When In5AlN3As3 in P3m1, No. 156 is calculated with HSE06, the calculated VBM–CBM gap is 0.00 eV.

When KSbTe2 in R3m, No. 160 is calculated with HSE06, the calculated VBM–CBM gap is 1.03 eV.

We ran LDA on Ba2STe in P4/mmm and found that its calculated VBM–CBM gap is 1.42 eV.

When LaTaGe in P4/nmm, No. 129 (constrained to the LaZrGe lattice) is calculated with HSE06, the calculated VBM–CBM gap is 0.00 eV.

When InGa2Al3As4Sb2 in Cm (+1.5% uniaxial strain along [100]) is calculated with HISS, the calculated VBM–CBM gap is 1.14 eV.

We ran PBEsol on La2Y2O4TeSe in Amm2, No. 38 ((001) plane strained biaxially by +1%) and found that its calculated VBM–CBM gap is 2.06 eV.

When Ag2CdSiS4 in I-42m, No. 121 is calculated with HSE06, the calculated VBM–CBM gap is 2.09 eV. Measurements on Ag2CdSiS4 (Pmn21) find a band gap of 2.56 eV (powder, diffuse reflectance).

When Li6YLuAs4 in C2/m, No. 12 ((100) plane strained biaxially by +3%) is calculated with rVV10 (remark: doubtful: the gap is so narrow that the bands may be crossed or inverted), the calculated VBM–CBM gap is 0.14 eV.

We ran HSE06 on ordered WSi0.5Ge1.5 in C2, No. 5 and found that its calculated VBM–CBM gap is 0.00 eV.

We ran r2SCAN+D3(BJ)-ATM on CsRbLi2Te2 in P4mm, No. 99 and found that its calculated VBM–CBM gap is 2.83 eV.

When LuScB2O6 in R-3, No. 148 is calculated with HSE06, the calculated VBM–CBM gap is 6.59 eV.

When MnAl2Te4 in I-42m (+2.25% shear strain between [001] and [110]) is calculated with HSE06, the calculated VBM–CBM gap is 2.04 eV.

We ran r2SCAN on Ca2GeSe3 in P-3m1 and found that its calculated VBM–CBM gap is 1.85 eV.

When MgTl2ZnF6 in Fm-3m, No. 225 is calculated with HISS+SOC, the calculated VBM–CBM gap is 5.36 eV.

When Ti3Au in P4/mmm (+2% biaxial strain in the (001) plane) is calculated with PBEsol, the calculated VBM–CBM gap is 0.00 eV. Experiment gives unstrained Ti3Au (A15, Pm-3n) a band gap of 0 eV (a metal, no gap).

We ran SCAN on K2AuCuTe2 in P-6m2 and found that its calculated VBM–CBM gap is 0.00 eV.